DFT results

According to hybrid DFT (HSE06), the point defect Ir(Ag) in AgBC4N4 (P-43m, #215) (1/4 substitution) (remark: doubtful: a label or description may not fit the structure that was computed) has a change in average atomic volume of -9.645 %.

At the DFT (PBEsol) level, Ba2IrPdIn4 (110) (Amm2, #38) (9.8 Å thick) shows a theoretical band gap of 0.0 eV.

According to DFT (r2SCAN), rutile-type ZrO2 has an atomic volume of 13 Å³ per atom. In experiments on ZrO2 (P21/c), the volume is 11.88 Å³/atom (diffraction).

According to PET-OMat-S+D3(BJ) (machine-learned potential), BeSe (P-3m1) has a G_Hill of 22.97 GPa, a VRH-averaged elastic modulus E of 57.55 GPa, an elastic stiffness c11 of 144.2 GPa, an elastic stiffness c12 of 41.56 GPa, an elastic stiffness c13 of 5.52 GPa and an elastic stiffness c33 of 38.61 GPa.

According to r²SCAN+rVV10, the point defect Al(Fe) in L12 Ni3Fe (Pm-3m, #221) (1/8 substitution) has a substitutional energy of -1.1 eV.

According to WC, MnCo2Pb (Fm-3m, #225) has a magnetic moment of 1.3 μB/atom.

At the mBEEF level, HfH2Se2 (C2/m, #12) (remark: doubtful: it includes the strain energy of another functional's geometry) shows a heat of formation of -0.9 eV atom⁻¹.

At the DFT (r2SCAN) level, the point defect La(Ba) in BaMg2AgGa (I4mm, #107) (1/5 substitution) shows a N(E) within ~0.4 eV of E_F of 0.642 states/eV per atom.